Simulation summary

[SCAN+rVV10] RhCu₂Al₃ (Cmmm): ΔEf = -0.7 eV atom⁻¹
[rMS-RPBEl] Fr₂SnCl₄ (I4/mmm): hole effective mass mh* harmonically averaged over directions = 0.283 mₑ
[DFT-r2SCAN] HfTaRh₂ (P1̄) (remark: doubtful: the cell and its end members may not have kept one structure): formation energy referenced to the P21/m phases of TaRh and HfRh = 25.27 meV per atom
[r2SCAN+D3(BJ)-ATM] ordered BaS₀.₂₅Se₀.₇₅ (Pmmm) (remark: doubtful): CBM effective mass = 0.42 mₑ
[PET-OMat-S+D3(BJ) (machine-learned potential)] ordered Na₂.₅Li₀.₅Sb (P4/mmm): volume per atom = 24 Å3/atom
[DFT-r2SCAN] Ni₄N (Pm3̄m), (001) plane strained biaxially by +1.2%: volumetric mass density = 8.089 g cm⁻³, average nearest-neighbor distance ⟨dNN⟩ = 2.002 Å, smallest first-neighbour distance of nickel = 1.830 Å, maximum distance from Ni to its first-shell neighbors = 2.641 Å, strain along the (001) plane normal = -0.830 %
[DD-PBE0] CH₂ClF (P2₁), at a pressure of 2 GPa: theoretical band-gap energy = 10.5 eV
[M06-2X] LaOBr (P4/nmm): theoretical band-gap energy = 8.0 eV; vs experiment: optical gap = 5.35 eV (powder, diffuse reflectance edge)
[optB86b-vdW] NaLiSe (P4₂/mmc): theoretical band-gap energy = 2.5 eV
[DFT (LDA)] Pb₃S₂Br₂ (C2/m): volume per atom = 30 Å3/atom
[PET-OMAD-S (machine-learned potential)] In₄Ga₃N₃As₄ (R3m): ΔEf = 0.0 eV atom⁻¹
[r2SCAN+SOC] CrB-type NbB (Cmcm): ΔEf = -0.9 eV atom⁻¹